Computed values

Q: What does HSE06 give for Sn₃HfO₈ (P2/m)?
A: The theoretical smallest valence-to-conduction band gap at the same k-point is 3.439 eV.

Task: estimate the HSE06 result for Ba2GeS4 (P21/m).
Answer: theoretical smallest valence-to-conduction band gap at the same k-point 3.564 eV

Q: What does r2SCAN give for HfBi₂CaO₆ (R3) (P = 6 GPa)?
A: The theoretical smallest valence-to-conduction band gap at the same k-point is 3.621 eV.

Task: estimate the HSEsol result for alpha-NaFeO2-type HfSrN₂ (R-3m) (-2% (0001) biaxial strain).
Answer: theoretical smallest valence-to-conduction band gap at the same k-point 1.693 eV

Task: estimate the r2SCAN0 result for ordered Hg₀.₅Cd₀.₅Se (Pmc2₁).
Answer: theoretical smallest valence-to-conduction band gap at the same k-point 1.515 eV

Q: What does PBEsol+D3 give for ε-InSe (P-6m2)?
A: The theoretical smallest valence-to-conduction band gap at the same k-point is 0.300 eV.
As measured, InSe (P-6m2) has a band gap of 1.31 eV (4 K, near-band-edge photoluminescence peak).

Task: estimate the HISS result for ordered ZnS₀.₅Te₀.₅ (P3m1) (+1.2% (11-20) biaxial strain).
Answer: theoretical smallest valence-to-conduction band gap at the same k-point 1.416 eV, total energy per atom referenced to zero strain 2.556 meV atom⁻¹ and ⟨σ_∥⟩ (tension positive) 1.417 GPa

Task: estimate the DD-r2SCANH result for NaKCsSb (P-3m1).
Answer: theoretical smallest valence-to-conduction band gap at the same k-point 1.420 eV

Q: What does PBEsol give for BiAuO₄ (I-4) (remark: doubtful: two programs disagree under PBEsol)?
A: The theoretical smallest valence-to-conduction band gap at the same k-point is 0.733 eV.

Task: estimate the HSE06 result for AuCs₂I (Cmcm) (remark: doubtful: it relaxed to a cell whose proportions differ from the given one's by over 8%).
Answer: theoretical smallest valence-to-conduction band gap at the same k-point 2.197 eV

Task: estimate the r2SCAN+SOC result for ordered In₂Sb₀.₅As₂.₅ (Imm2).
Answer: theoretical smallest valence-to-conduction band gap at the same k-point 0.466 eV

Q: What does HSE06 give for Y3TaO7 (C2221)?
A: The theoretical smallest valence-to-conduction band gap at the same k-point is 5.484 eV.

Task: estimate the HSE06 result for BaCu2TiO3Se (P1).
Answer: theoretical smallest valence-to-conduction band gap at the same k-point 3.245 eV

Task: estimate the HSE03+SOC result for RbKCs₂S₂ (P-4m2).
Answer: theoretical smallest valence-to-conduction band gap at the same k-point 2.654 eV, modulus of rigidity (Hill average) 5.70 GPa, VRH Young's modulus 15.28 GPa, single-crystal elastic constant C11 23.25 GPa, single-crystal elastic constant C12 14.97 GPa and single-crystal elastic constant C13 9.53 GPa

Q: What does HISS give for As₂Se₃ (C2/m)?
A: The theoretical smallest valence-to-conduction band gap at the same k-point is 1.351 eV.
Experimentally, As2Se3 (phase not stated) has a smallest direct gap of 2.2 eV (single crystal, optical absorption and photoconduction).

Q: What does HSE06 give for velikite (SnHgCu₂S₄) (+0.75% (001) biaxial strain)?
A: The theoretical smallest valence-to-conduction band gap at the same k-point is 0.766 eV, the total energy per atom referenced to zero strain is 0.568 meV atom⁻¹ and the ⟨σ_∥⟩ (tension positive) is 0.593 GPa.
In experiments on unstrained SnHgCu2S4 (I-42m), the band gap is 0.83 eV (powder, UV/Vis/NIR diffuse reflectance).

Q: What does LAK give for cubic CeO₂ (+2% (001) biaxial strain)?
A: The theoretical smallest valence-to-conduction band gap at the same k-point is 2.082 eV.
Measurements on unstrained CeO2 (cubic fluorite, Fm-3m) find a smallest direct gap of 3.27 eV (powder, UV-vis absorption).

Q: What does PBEsol give for SnSi3Ge6 (Cm) (+1.12% shear strain between [010] and [100])?
A: The theoretical smallest valence-to-conduction band gap at the same k-point is 0.441 eV.

Task: estimate the DD-RSH-CAM result for NaLiSrBr4 (Cm).
Answer: theoretical smallest valence-to-conduction band gap at the same k-point 7.374 eV

Task: estimate the HSE06 result for Cd₃ZnSe₂Te₂ (Amm2).
Answer: theoretical smallest valence-to-conduction band gap at the same k-point 1.373 eV

Task: estimate the r2SCAN+rVV10 result for Pt₃TiS₈ (P-3m1).
Answer: theoretical smallest valence-to-conduction band gap at the same k-point 0.336 eV

Q: What does HISS+SOC give for ordered HgS₀.₂₅Se₀.₇₅ (P3m1) (at the lattice parameters of Cd₄SSe₃)?
A: The theoretical smallest valence-to-conduction band gap at the same k-point is 0.177 eV.

Task: estimate the PBEsol+U result for ordered Hf₀.₅Zr₀.₅O₂ (P2₁/m) (at the lattice parameters of HfTiO₄).
Answer: theoretical smallest valence-to-conduction band gap at the same k-point 4.907 eV

Task: estimate the M11 result for HgPbSe2 (P-4m2).
Answer: theoretical smallest valence-to-conduction band gap at the same k-point 5.156 eV